First-principles data

Formula  Space group  Case  Theory  Remark  Cell volume per atom [Å^3/atom]  measured
NaDyO2  R-3m  -  GGA-PBEsol  -  13.7  -
L10 PtCo  -  -  SevenNet-0 (machine-learned potential)  not the ground state  13.6  volume 13.34 Å³/atom (diffraction)
tetragonal CuAgHgSnTe4  I-4  biaxial ε_∥ = +1.5%, (001) plane  GGA-PBEsol  -  31.7  -
YTiNi  Pnma  -  r²SCAN  -  19.0  -
tetragonal YCr2Si2  I4/mmm  biaxial ε_∥ = -2%, (001) plane  PET-OMat-S (machine-learned potential)  -  15.7  -
triclinic La4PdPt3Si4  P1  C2 configuration  PET-OMat-S (machine-learned potential)  -  22.4  -
tetragonal Pt3HgIn2  P4/mmm  biaxial ε_∥ = +1.5%, (001) plane  GGA-PBEsol  -  17.4  -
hexagonal CsScS2  P6_3/mmc  under 2 GPa pressure  LDA  -  23.2  -
cubic TiAl7  Fm-3m  -  PET-OMat-S (machine-learned potential)  -  16.2  -
monoclinic FeCoNi2B4  Pm  -  LDA  -  7.5  -
V2WRe2  R-3m  -  r2SCAN+rVV10  -  14.2  -
L12 Ni3Sn  Pm-3m  uniaxial strain ε = +1.2% along [001]  PET-OMat-S (machine-learned potential)  -  13.0  unstrained Ni3Sn (Pm-3m): volume 13.03 Å³/atom (diffraction)